{"formula": "cubic CsO4Cl", "sg": "F-43m", "case": "+0.8% biaxial strain in the (001) plane", "lab value": "unstrained CsO4Cl (F-43m): volume = 21.01 Å³/atom (diffraction)", "xc": "PBE", "atomic volume [Å3/atom]": 22.3}
{"formula": "BiSbAs₂O₁₀", "sg": "P1̄, #2", "case": "ε_biax = -2% in the (100) plane", "xc": "HSE06@PBE", "calculated electronic band gap [eV]": 2.63}
{"formula": "AlB₂P₃", "sg": "Cmcm, #63", "case": "P = 8 GPa", "xc": "rev-vdW-DF2", "calculated electronic band gap [eV]": 0.00}
{"formula": "Cu₂Co₂AsSb", "sg": "P4mm, #99", "xc": "PET-OMat-S (machine-learned potential)", "min. optical phonon freq. at Γ (imag. as negative) [cm-1]": 99.12}
{"formula": "Co3InN", "sg": "Pm-3m", "xc": "rSCAN", "mean density of states in a window of roughly ±0.2 eV centred on E_F [states/eV per atom]": 0.354, "spin polarization near the Fermi level [%]": -48.92, "maximum atom-resolved spin moment [μB]": 1.118}
{"formula": "SnSSe", "case": "sheet", "xc": "optB88-vdW", "effective mass of electrons [m_0]": 0.36}
{"formula": "InAlP₂", "sg": "P4̄m2, #115", "case": "[001] axis strained uniaxially by +1%", "xc": "r2SCAN+rVV10", "E(ε) − E(0) [meV atom⁻¹]": 0.525, "σ_uniaxial (tensile > 0) [GPa]": 0.740}
{"formula": "YSc2In2N5", "sg": "Amm2", "xc": "r2SCAN", "remark": "doubtful", "directional harmonic mean hole mass ⟨1/m_h*⟩⁻¹ [m_0]": 0.383}
{"formula": "Sn₄Si₄C₅Ge₃", "sg": "Pm, #6", "case": "ε_biax = -2.25% in the (100) plane", "xc": "r2SCAN", "atomic volume [Å3/atom]": 16.4}
{"formula": "KO₃Br", "sg": "R3m, #160", "xc": "PBE", "effective mass of electrons [m_0]": 0.86}
{"formula": "Mg₆Zn₂Te₇Se", "sg": "Imm2, #44", "xc": "LDA", "effective mass of electrons [m_0]": 0.26}
{"formula": "Sn4S2SeTe", "sg": "Pm", "case": "-1% biaxial strain in the (001) plane", "xc": "LDA", "atomic volume [Å3/atom]": 25.5}
{"formula": "PdPtNi2Si4", "sg": "Pm", "xc": "SCAN", "calculated electronic band gap [eV]": 0.00}
{"formula": "TiWC", "sg": "P3m1, #156", "xc": "r2SCAN", "mean density of states in a window of roughly ±0.2 eV centred on E_F [states/eV per atom]": 0.243, "average v_F [10⁵ m/s]": 2.363, "G_Hill [GPa]": 130.9, "polycrystalline Young's modulus (Hill) [GPa]": 335.8, "single-crystal elastic constant C11 [GPa]": 471.8, "single-crystal elastic constant C12 [GPa]": 174.2}
{"formula": "Fe₂CoCu", "sg": "P2/m, #10", "case": "ε_biax = +2.4% in the (001) plane", "xc": "LDA (VWN)", "net magnetic moment μ [μB/atom]": 1.67}
{"formula": "InGa₄AlN₆", "sg": "P3m1, #156", "case": "[0001] axis strained uniaxially by -1%", "xc": "revPBE", "directional harmonic mean hole mass ⟨1/m_h*⟩⁻¹ [m_0]": 0.654}
{"formula": "silicon carbide", "sg": "P3m1, #156", "case": "[0001] axis strained uniaxially by +2%", "lab value": "unstrained SiC (4H, P63mc): band gap = 3.2 eV (indirect)", "xc": "HSE06@PBE", "calculated electronic band gap [eV]": 2.62}
{"formula": "Y₂NF₂Br", "sg": "P6̄m2, #187", "xc": "PBEsol", "atomic volume [Å3/atom]": 17.4}
{"formula": "CoPt₂Ni₃Si₆", "sg": "P4mm, #99", "case": "ε_biax = +1% in the (001) plane", "xc": "PW91", "mean density of states in a window of roughly ±0.4 eV centred on E_F [states/eV per atom]": 0.278}
{"formula": "InAlAsP", "sg": "Pmm2, #25", "case": "[100] axis strained uniaxially by +2%", "xc": "PBE", "unit-cell parameter a [Å]": 4.190, "b-axis lattice constant [Å]": 4.136, "c-axis length [Å]": 5.787, "ρ [g/cc]": 4.102, "average distance from each atom to its closest neighbor [Å]": 2.486, "min. As–1NN distance [Å]": 2.485}
{"formula": "In₄SiGe₃O₁₄", "sg": "R3̄m, #166", "xc": "PBE", "effective mass of electrons [m_0]": 0.19}
{"formula": "TiPtTe₄", "sg": "P2/m, #10", "case": "P = 2 GPa", "xc": "PBE+D3(BJ)", "mean density of states in a window of roughly ±0.2 eV centred on E_F [states/eV per atom]": 0.581, "spin polarization near the Fermi level [%]": 15.51, "maximum atom-resolved spin moment [μB]": 0.154}
{"formula": "Al₃InN₄", "sg": "Amm2, #38", "case": "Imm2-ordered", "xc": "WC", "remark": "doubtful: it includes the strain energy of another functional's geometry", "energy relative to the P4̄3m ordering [meV atom⁻¹]": 21.70}
{"formula": "hafnium titanate", "sg": "Pmmm, #47", "case": "shear strain of +6.75% between the [100] and [010] directions", "xc": "PBE", "average distance from each atom to its closest neighbor [Å]": 2.007, "min. Ti–1NN distance [Å]": 1.958, "distance from Ti to its farthest first-shell neighbor [Å]": 2.064}
{"formula": "CuMg", "sg": "Pm-3m", "xc": "r2SCAN", "mean density of states in a window of roughly ±0.2 eV centred on E_F [states/eV per atom]": 0.276, "average v_F [10⁵ m/s]": 12.05}
{"formula": "Ge₄Se₃S", "sg": "Pm3̄m, #221", "xc": "PBE", "ΔE_f [eV atom⁻¹]": -0.20}
{"formula": "LaNbC2", "sg": "P4/mmm", "xc": "PBEsol", "mean density of states in a window of roughly ±0.2 eV centred on E_F [states/eV per atom]": 0.226, "average v_F [10⁵ m/s]": 4.489}
{"formula": "B1 magnesium oxide", "case": "ε_biax = -1.6% in the (111) plane", "lab value": "unstrained MgO (NaCl type, Fm-3m): band gap = 8.0 eV", "xc": "PBE", "calculated minimum direct band gap [eV]": 4.684}
{"formula": "MgRuO3", "sg": "R-3", "case": "on the lattice of MgFeO3", "xc": "PBEsol", "remark": "doubtful: the average over energy may be far from the value at the Fermi level itself, and can even change the other way", "mean density of states in a window of roughly ±0.2 eV centred on E_F [states/eV per atom]": 0.698}
{"formula": "Li₂TiWF₁₂", "sg": "R3̄m, #166", "case": "ε_biax = -3% in the (0001) plane", "xc": "PBE+D3(BJ)", "E(ε) − E(0) [meV atom⁻¹]": 6.605, "mean in-plane stress σ_∥ (positive = tensile) [GPa]": -1.800}
{"formula": "CsInTi₂O₆", "sg": "P4/mmm, #123", "xc": "PBE", "ρ [g/cc]": 5.819, "average distance from each atom to its closest neighbor [Å]": 2.109, "unit-cell parameter a [Å]": 4.043, "c-axis length [Å]": 7.673, "average distance from the Ti site to its 6 nearest neighbors [Å]": 1.998}
{"formula": "Mg₂SSe", "sg": "P4̄m2, #115", "xc": "PBE", "static ε_r": 7.0}